Al2SiTe (I-42d) / HSE06 / volume 26 Å³ per atom
trigonal Hf2NbSe2Te4 (P3m1, #156) / r2SCAN+D3(BJ) / density of states within about 0.2 eV of the Fermi level 0.372 states/eV per atom
trigonal InSnGaF6 (P3, #143) / TASK / mean electron effective mass 0.79 electron masses
rhombohedral TiMoS4 (R3m, #160), -0.8% uniaxial deformation along [1-100] / rVV10 / volume 19 Å³ per atom
tetragonal SrMnSn (P4/nmm, #129) / r²SCAN (remark: doubtful: it includes the strain energy of another functional's geometry) / formation energy -0.6 eV per atom
rhombohedral Ba2BiTaO6 (R-3, #148), 5 GPa / DSH / computed band gap 4.2 eV [experiment: Ba2BiTaO6 (R-3): band gap 3.2 eV (film, 40 nm, optical absorption)]
cubic Sr3CaAu (Pm-3m, #221) / MACE-MPA-0 (machine-learned potential) / shear modulus (Hill average) 9.47 GPa / Young's modulus (Hill average) 24.29 GPa / elastic constant C11 39.48 GPa / elastic constant C12 8.23 GPa / elastic constant C44 6.69 GPa / Poisson's ratio (Hill average) 0.283
TiTa2Ru (I4/mmm) / AM05 / density of states within about 0.2 eV of the Fermi level 0.681 states/eV per atom
Pt2CuAl (I4/mmm) / PET-OMAD-S (machine-learned potential) / bulk modulus 202 GPa
orthorhombic Nb5Ag (Cmmm, #65), +3% uniaxial deformation along [100] / r2SCAN+D3(BJ) / volume 18 Å³ per atom
beta-gallium oxide (C2/m, #12), under biaxial strain of +1.2% in the (100) plane / r²SCAN / computed band gap 2.9 eV [experiment: unstrained Ga2O3 (beta, monoclinic, C2/m): band gap 4.6 eV (powder, 300 K, diffuse reflectance)]
B2 CoFe (Pm-3m), -1% biaxial strain in the (111) plane / r²SCAN / net magnetic moment 2.4 μB per atom [experiment: unstrained CoFe (ordered CsCl type, Pm-3m): saturation moment per atom 2.5 μB (298 K, atomically ordered, approximate value)]
trigonal ZrPtS3Te (P3m1, #156), under biaxial strain of +0.5% in the (0001) plane / r2SCAN+D3(BJ) / volume 23 Å³ per atom
Ag2CdSiSSe3 (Cm) / HSE06 / computed band gap 1.5 eV
tetragonal YRh4P3 (P4/mmm, #123) / r2SCAN+SOC / density of states within about 0.2 eV of the Fermi level 0.422 states/eV per atom
monoclinic N2S3O (Cc, #9), 2 GPa / LDA / computed band gap 2.0 eV
LiBrF2 (P63/mmc) / r2SCAN+D3(BJ) / volume 15 Å³ per atom
monoclinic Mn3PdPt2Ni6 (C2/m, #12) / WC / density of states within about 0.4 eV of the Fermi level 1.092 states/eV per atom / spin polarisation near the Fermi level 10.91 % / largest spin moment on one atom 3.392 μB
tetragonal Lu10CuAu (I4/mmm, #139), +1.2% uniaxial deformation along [001] / r²SCAN / computed band gap 0.0 eV
wurtzite GaN (P63mc), +4.5% shear strain between [0001] and [1-100] / LAK / computed band gap 2.6 eV [experiment: unstrained GaN (wurtzite, P63mc): band gap 3.4 eV (at Γ)]
tetragonal Ba2IrO4 (I4/mmm, #139), shear strain of +1.2% between the [100] and [001] directions / r²SCAN (remark: without LO-TO splitting) / highest zone-center phonon frequency 551 cm⁻¹
trigonal Cs2KI3 (P-3m1, #164) / PBEsol / mean electron effective mass 0.33 electron masses
AlSc3O6 (R3) / LDA (remark: doubtful) / hole mass (harmonic mean over directions) 1.389 m_e
cubic ordered HfAuIn0.25Ga0.75 (P-43m, #215), 4 GPa / r²SCAN / lowest optical phonon at the zone centre (negative if imaginary) 84.70 cm⁻¹
orthorhombic MoCuAl (Fmmm, #69) / BLYP / volume 15 Å³ per atom
rhombohedral ordered CdS0.8Te0.2 (R3m, #160) / PET-MAD-S 1.6 (machine-learned potential) / elastic constant C44 12.96 GPa / Poisson's ratio (Hill average) 0.376 / longitudinal speed of sound in a polycrystal 3.848 km/s / transverse speed of sound in a polycrystal 1.718 km/s / elastic Debye temperature 192.1 K
BaScSi (P4/nmm) / HSE06 / computed band gap 0.0 eV
rhombohedral NiZrF6 (R-3, #148) / PBEsol (remark: doubtful) / lattice constant c 13.80 Å
tetragonal YB2C2 (P4/mbm, #127) / LDA / density of states within about 0.2 eV of the Fermi level 0.182 states/eV per atom
orthorhombic ordered Ba0.5Sr0.5PtGe3 (Amm2, #38), -0.5% uniaxial deformation along [001] / r²SCAN / volume 21 Å³ per atom
cubic ordered Na0.5K0.5In0.5Ga0.5F3 (F-43m, #216), shear strain of +1.5% between the [001] and [110] directions / r²SCAN (remark: without LO-TO splitting) / highest zone-center phonon frequency 538 cm⁻¹
A15 trivanadium silicide / LDA / formation energy -0.5 eV per atom [experiment: formation enthalpy -154.9 kJ/mol (cubic)]